Comparing methods with experiment: volume

BaBiO3 (R-3)
- calculated, r2SCAN: 18.33 Å³/atom
- measured: 16.58 Å³/atom (diffraction)
- measured: 16.52 Å³/atom (diffraction)

C21H17ClFN3O2 (P1)
- calculated, r²SCAN+rVV10: 9.85 Å³/atom
- measured: 10.26 Å³/atom (100 K, diffraction)

SrSn2As2 (R-3m)
- calculated, PET-MAD-S 1.6 (machine-learned potential): 28.17 Å³/atom
- calculated, HSE06: 27.96 Å³/atom
- calculated, vdW-DF-cx: 27.33 Å³/atom
- calculated, r2SCAN: 28.04 Å³/atom
- calculated, PBE: 28.75 Å³/atom
- measured: 27.27 Å³/atom (diffraction)

La2U2Se9 (Pmma)
- calculated, r²SCAN+rVV10: 24.67 Å³/atom
- measured: 25.22 Å³/atom (100 K, diffraction)

ZnAu2(CN)8·8H2O (P-1)
- calculated, r²SCAN+rVV10: 11.82 Å³/atom
- measured: 12.58 Å³/atom (293 K, diffraction)

brucite (Mg(OH)2) (P-3m1)
- calculated, PBE: 8.52 Å³/atom
- measured: 8.20 Å³/atom (diffraction)
- measured: 8.15 Å³/atom (diffraction)

C25H23NO (C2)
- calculated, rVV10: 9.138 Å³/atom
- measured: 9.46 Å³/atom (150 K, diffraction)

C4H6ClLiO6 (P-1)
- calculated, r²SCAN+rVV10: 9.82 Å³/atom
- measured: 10.29 Å³/atom (110 K, diffraction)

BiReO4 (Cmcm)
- calculated, PBE: 13.74 Å³/atom
- calculated, PET-MAD-S 1.6 (machine-learned potential): 13.23 Å³/atom
- calculated, LDA: 13.06 Å³/atom
- calculated, r2SCAN: 13.28 Å³/atom
- calculated, PBEsol: 13.31 Å³/atom
- measured: 13.20 Å³/atom (diffraction)

NbPt2 (Immm)
- calculated, r2SCAN: 15.82 Å³/atom
- calculated, LDA: 15.18 Å³/atom
- calculated, PBEsol: 15.54 Å³/atom
- calculated, HSE06: 15.63 Å³/atom
- calculated, PBE: 16.1 Å³/atom
- measured: 15.60 Å³/atom (diffraction)

NH4LiSeO4 (Pna21)
- calculated, r2SCAN: 10.56 Å³/atom
- measured: 10.64 Å³/atom (diffraction)

Al(OH)2Br·2H2O (C2/c)
- calculated, r²SCAN+rVV10: 10.74 Å³/atom
- measured: 10.96 Å³/atom (296 K, diffraction)

CaAlB3O7 (Cmme)
- calculated, r2SCAN: 8.49 Å³/atom
- calculated, r²SCANh: 8.43 Å³/atom
- calculated, HSE06: 8.46 Å³/atom
- measured: 8.51 Å³/atom (diffraction)
- measured: 8.51 Å³/atom (diffraction)

C9H7N7 (Pc)
- calculated, r²SCAN+rVV10: 9.33 Å³/atom
- measured: 9.86 Å³/atom (153 K, diffraction)

RbCaF3 (Pm-3m)
- calculated, r2SCAN: 17.62 Å³/atom
- calculated, PBE0: 17.94 Å³/atom
- calculated, PBE: 18.4 Å³/atom
- calculated, LDA: 16.44 Å³/atom
- calculated, PBEsol: 17.47 Å³/atom
- measured: 17.56 Å³/atom (diffraction)

K3VO4 (I-42m)
- calculated, PBEsol: 19.82 Å³/atom
- calculated, HSE06: 20.28 Å³/atom
- calculated, r2SCAN: 20.09 Å³/atom
- calculated, LDA: 18.61 Å³/atom
- calculated, r²SCAN+D3: 18.13 Å³/atom
- measured: 17.82 Å³/atom (diffraction)